Calculated properties

According to HSE06, Sr5Se4Te (Immm) (+3.6% uniaxial strain along [001], other dimensions held) has a calculated minimum direct band gap of 2.906 eV.
At the HSE06+D3(BJ) level, 3R-tungsten disulfide (at 0.5 GPa) shows a calculated minimum direct band gap of 2.539 eV. Experiment gives WS2 (3R, R3m) at ambient pressure a smallest direct gap of 2.06 eV (77 K, A exciton transition energy, exciton binding not added).
At the r2SCAN level, Al₃P₂As (I4̄m2, tetragonal) (+2% biaxial strain in the (001) plane) shows a calculated minimum direct band gap of 2.187 eV.
According to r2SCAN+D3(BJ), YSeO (Cmce, orthorhombic) has a calculated minimum direct band gap of 1.743 eV.
According to M08-HX, GaAl3SbAs3 (R3m) (-2.4% uniaxial strain along [1-100]) has a calculated minimum direct band gap of 3.662 eV.
At the HSE06 level, ScTiNO₂ (I2₁2₁2₁, orthorhombic) shows a calculated minimum direct band gap of 2.950 eV.
According to revM11, BaSiS₃ (C2/m, monoclinic) (on the lattice of BaSiSe3) has a calculated minimum direct band gap of 9.093 eV.
At the PBEsol+U level, Cd₄SSe₃ (P4̄3m, cubic) shows a calculated minimum direct band gap of 0.547 eV.
At the WC level, Ti₂Pd₂GeSi (R3m, rhombohedral) shows a calculated minimum direct band gap of 1.195 eV.
At the HSE06 level, MgAg₂SiTe₄ (I4̄2m, tetragonal) (-3% biaxial strain in the (100) plane) shows a calculated minimum direct band gap of 1.340 eV, a strain energy per atom of 7.933 meV per atom and a half-trace of the in-plane stress tensor (compression negative) of -1.360 GPa.
At the r2SCAN50 level, CsAg3Se2 (P-3m1) shows a calculated minimum direct band gap of 5.402 eV.
At the r2SCAN level, YSbO₄ (I4₁/amd, tetragonal) shows a calculated minimum direct band gap of 3.244 eV.
According to HISS, mohite (dicopper tin trisulfide) (-1% uniaxial strain along [001]) has a calculated minimum direct band gap of 1.418 eV, a strain energy per atom of 0.560 meV per atom and a uniaxial stress (+ tensile, − compressive) of -0.883 GPa.
According to rSCAN, C (Fd-3m) (+3% biaxial strain in the (110) plane, other dimensions held) has a calculated minimum direct band gap of 5.093 eV. Experiment gives unstrained C (Fd-3m) a smallest direct gap of 7.3 eV (ultraviolet reflectance with Kramers-Kronig analysis).
According to r2SCAN, SrPtTeO₆ (P312, trigonal) (-4.5% biaxial strain in the (0001) plane) has a calculated minimum direct band gap of 3.318 eV.
At the optB88-vdW level, CsRbSbF₅ (Amm2, orthorhombic) (+0.8% biaxial strain in the (100) plane) shows a calculated minimum direct band gap of 4.795 eV.